- tetragonal Lu2CuO4 (I4/mmm), constrained to the La2CuO4 lattice: r2SCAN theoretical energy band gap 0.00 eV
- chromium aluminium carbide MAX phase: PBEsol compression modulus 203 GPa; vs lab value: bulk modulus = 138 GPa (polycrystal, ultrasonic speeds of sound)
- rhombohedral Pt5Au3 (R-3m): M06-SX theoretical energy band gap 0.00 eV
- trigonal Nb2Re2STe7 (P3m1): PBEsol (remark: doubtful) magnetization M 0.05 μB per atom
- tetragonal Zr3GeO8 (I-42m), at a pressure of 3 GPa: HSE06 theoretical energy band gap 5.79 eV
- orthorhombic CdCoRhO4 (Pnma): r2SCAN theoretical k-mesh bandgap (can be wider than the actual bandgap, values under 0.1 eV given as 0) 0.77 eV
- Mg2Y2Rh4SnSi3 (C2/m), P-1 order with 46% unlike pairs: HSE06 (remark: doubtful: it includes the strain energy of another functional's geometry) ΔE vs. Cm order -6.647 meV atom⁻¹
- Ag3TeSe4 (Cmmm), -1% uniaxial strain along [001]: PBEsol theoretical energy band gap 0.00 eV
- InSnBi (P-43m): HISS theoretical energy band gap 0.00 eV
- SrGeN2O8 (C2/m): HSE06 conduction-band effective mass 0.65 m_e
- tetragonal Al5N4P (I-4m2): r2SCAN electronic density of states near the Fermi level (within about 0.2 eV) 0.045 states/eV per atom
- C5FeO5 (C2/c), at 2 GPa: HSE06+D3 lattice parameter a 11.23 Å, unit cell dimension b 6.463 Å, c lattice constant 8.845 Å, crystal density 2.136 g/cm³, average nearest-neighbour interatomic distance 1.201 Å, shortest bond length from C to its first coordination sphere 1.140 Å; vs lab value: C5FeO5 (C2/c): a = 11.71, b = 6.8, c = 9.28 Å (X-ray diffraction, on the paper's own axes)
- monoclinic In3PAsSb (Pm), under biaxial strain of -1% in the (001) plane: PET-OMAD-S (machine-learned potential) volume per atom 28.8 Å³/atom
- C7H4BrNS (P21), at 3 GPa: HSE06+D3 theoretical energy band gap 3.10 eV
- orthorhombic LiSb3O4Br2 (Amm2), constrained to the LiSb3O4Cl2 lattice: B1WC theoretical Eg^dir 3.575 eV
- orthorhombic VAu2 (Immm): r2SCAN (remark: not the ground state; doubtful: it relaxed to a cell whose proportions differ from the given one's by over 8%) volume per atom 16.7 Å³/atom; vs lab value: VAu2 (Cmcm): volume = 15.93 Å³/atom (diffraction)